Compound	Space group	System	Method	Computed minimum direct band gap [eV]	experimental value
cubic perovskite ZrBaO3	-	-2.25% biaxial strain in (001), no Poisson relaxation	GLLB-SC	6.330	unstrained ZrBaO3 (cubic perovskite, Pm-3m): smallest direct gap = 4.89 eV (UV-visible transmittance)
ordered K0.8Na0.2Cl	R-3m	+2.4% biaxial strain in (0001), no Poisson relaxation	DFT-PBEsol	4.632	-
Ge2N2O	Cmc2_1	ε_[001] = -0.5%, uniaxial	PBE0@PBE	5.229	-
ordered Mg0.75Zn0.25S0.75Se0.25	Pm	-	PBE0	4.450	-